DFT (PBE) run on WMoS2Te2, sheet (remark: doubtful) finished: electron affinity χ = 3.3 eV
PBE+D4 run on AgP2 (space group P21/c) finished: theoretical VBM–CBM gap = 0.5 eV
DFT (LDA) run on Ta3NbO10 (space group Pm), (001) in-plane biaxial strain of +2.4% finished: mean atomic volume = 17 Å3/atom
PET-OMAD-S (machine-learned potential) run on InGaBSb3 (space group P3m1) finished: elastic constant C44 = 22.99 GPa, Voigt-Reuss-Hill Poisson ratio ν_VRH = 0.303, empirical Vickers hardness estimate = 3.744 GPa, longitudinal wave velocity of the polycrystalline aggregate = 3.865 km s⁻¹, transverse wave speed cT in a polycrystalline solid = 2.056 km s⁻¹, Debye temperature from elastic constants = 229.5 K
MACE-MPA-0+D3(BJ) (machine-learned potential) run on GaN5O14 (space group I-4), (001) in-plane biaxial strain of +4.5% finished: mean atomic volume = 15 Å3/atom [experimental value: unstrained GaN5O14 (C2): volume = 12.78 Å³/atom (173 K, diffraction)]
DFT (PBE) run on 4H-SiC, (0001) in-plane biaxial strain of +4.5% finished: theoretical VBM–CBM gap = 1.8 eV [experimental value: unstrained SiC (4H, P63mc): band gap = 3.26 eV (below 5 K)]
rigid-ion Morse (force field) run on cubic BaZrO3, initial space group Amm2 finished: total-energy difference E − E_Pm-3m = 0.00 meV atom⁻¹
DFT (PBEsol) run on Cd2STe (space group P3m1), (0001) in-plane biaxial strain of +0.75% finished: elastic strain energy = 0.665 meV atom⁻¹, mean in-plane normal stress in the tension-positive convention = 0.587 GPa
DFT (PBEsol) run on YScIn2N4 (space group Pm) finished: formation enthalpy = -0.9 eV/atom
DFT (PBEsol) run on CrFe4 (space group C2/m), uniaxially strained by +1.2% along [001] (remark: doubtful) finished: mean atomic volume = 11 Å3/atom
SevenNet-0 (machine-learned potential) run on Zr4S5Se3 (space group Cm) finished: wavenumber of the lowest-lying optical phonon at the Brillouin zone centre (negative if imaginary) = 49.68 cm^-1
PBE+D3(BJ) run on Ga2SeS (space group P-6m2) (remark: doubtful) finished: ρ = 4.552 g/cc, lattice parameter c = 15.57 angstrom